[PET-MAD-S 1.6+D3(BJ) (machine-learned potential)] tetragonal Mg2RbAgF6 (space group #123), 1 + 1 superlattice: formation energy = -3.2 eV per atom
[PET-OMAD-S (machine-learned potential)] tetragonal Li4Ag2BiSb (space group #115), 2 + 2 superlattice: cell volume per atom = 18 Å³ per atom
[r²SCAN+D3(BJ)] BiSbS3, sheet, two layers, turned 180°, S over Bi (remark: doubtful): electron affinity χ = 5.2 eV
[DFT-LDA] ZrSnSSe3 (space group P3m1), 1 + 1 superlattice (remark: doubtful: the gap is so narrow that the bands may be inverted): hole effective mass (harmonic mean over directions) = 0.458 m0
[HSEsol] BiSbSe2Te, sheet, two layers, parallel, Se over Sb: calculated band gap = 1.0 eV
[revTPSS] cubic CoTa2 (space group #225): average DOS within approximately ±0.4 eV of the Fermi level = 1.008 states/eV per atom, spin polarisation in the vicinity of the Fermi level = 21.29 %, max. atomic spin moment ms = 0.710 μB
[r²SCAN] hexagonal WN (space group #194): cell volume per atom = 10 Å³ per atom; vs experiment: WN (P-6m2): volume 10.23 Å³/atom (diffraction)
[PET-OMat-S (machine-learned potential)] tetragonal CoNiSi4 (space group #123): cell volume per atom = 13 Å³ per atom
[DFT-LDA] ZrSnSe2S2 (space group Cm), 1 + 1 superlattice (remark: doubtful: it includes the strain energy of another functional's geometry): formation energy = -0.9 eV per atom
[rev-vdW-DF2] WSeTe, isolated sheet, two layers, parallel, Te over Se (remark: doubtful): electron affinity χ = 4.7 eV
[r²SCAN] trigonal Pb2CSn (space group #156): formation energy = 0.8 eV per atom
[HSE06@PBE] PbCl2, isolated sheet, two layers, parallel, Cl over Pb: ionisation energy = 8.0 eV
[GGA-PBE] Cu: cell volume per atom = 12 Å³ per atom; vs experiment: volume 11.79 Å³/atom (293 K, diffraction)
[r²SCAN+D3(BJ)] trigonal Zn4TeSSe2 (space group #156), 1 + 1 superlattice: average electron effective mass = 0.14 m0
[r²SCAN] rhombohedral BiFeO3 (space group #161) (remark: not the ground state): total magnetic moment per atom = 0.9 Bohr magnetons per atom; vs experiment: BiFeO3 (perovskite): saturation moment per atom 0.01 μB (in a saturating field, 5 K, weak ferromagnetism of canted antiferromagnet, epitaxial film, SQUID magnetometry)
[HSE06@PBE] GaS, sheet: ionisation energy = 6.7 eV
[GGA-PBEsol] tetragonal CoNiSi2Ge2 (space group #123), 2 + 2 superlattice: volumetric mass density = 6.415 g/cm3, average nearest-neighbour interatomic distance = 2.361 Å, unit cell dimension a = 3.875 Å, c-axis length = 11.00 Å, mean separation ⟨d⟩ between silicon and its 10 closest neighbors = 2.565 Å, mean separation ⟨d⟩ between germanium and its 10 closest neighbors = 2.628 Å
[r²SCAN] tetragonal Zr2SnSiO8 (space group #119): formation energy = -3.0 eV per atom
[GGA-PBEsol] tetragonal GaNiZn2Sb2 (space group #115), 1 + 1 superlattice: cell volume per atom = 19 Å³ per atom
[DFT-LDA] SiSSe, isolated sheet (remark: doubtful): electron affinity χ = 5.5 eV
[GGA-PBEsol] tetragonal FePdNiPt (space group #123), 2 + 2 superlattice: formation energy = -0.1 eV per atom
[MACE-MPA-0+D3(BJ) (machine-learned potential)] hexagonal InAlO3 (space group #194): formation energy = -2.5 eV per atom
[GGA-PBE] orthorhombic PdPtCd4Zn2 (space group #25), 2 + 2 superlattice: cell volume per atom = 18 Å³ per atom
[PBE+D3(BJ)] CdF2, isolated sheet: electron affinity χ = 5.0 eV
[GGA-PBEsol] tetragonal CdAlGaS4 (space group #82), 1 + 1 superlattice (remark: doubtful: it includes the strain energy of another functional's geometry): formation energy = -0.9 eV per atom
[r²SCAN] orthorhombic TaWMo2As4 (space group #25): average DOS within approximately ±0.4 eV of the Fermi level = 0.473 states/eV per atom
[r²SCAN] CdZnSSe (space group P3m1): calculated band gap = 1.7 eV; vs experiment: Cd0.5Zn0.5S0.5Se0.5 (wurtzite, P63mc): band gap 2.43 eV (film, 300 K, optical transmission)
[GGA-PBE] tetragonal Fe2CoRhN (space group #123), 2 + 2 superlattice: volumetric mass density = 8.479 g/cm3, average nearest-neighbour interatomic distance = 2.051 Å, unit cell dimension a = 3.837 Å, c-axis length = 15.30 Å, mean separation ⟨d⟩ between cobalt and its 2 closest neighbors = 2.217 Å, mean separation ⟨d⟩ between rhodium and its 2 closest neighbors = 2.354 Å
[LAK] GaSe, isolated sheet, two layers, parallel, Se over Se: ionisation energy = 5.9 eV
[GGA-PBEsol] monoclinic PdAuSn4Bi4 (space group #5), 1 + 1 superlattice: average DOS within approximately ±0.4 eV of the Fermi level = 0.465 states/eV per atom
[r²SCAN+rVV10] NbS2, isolated sheet, two layers, parallel, S over Nb: work function φ = 6.3 eV
[GGA-PBEsol] monoclinic CuRuRhNiAl4 (space group #6), 2 + 2 superlattice: formation energy = -0.7 eV per atom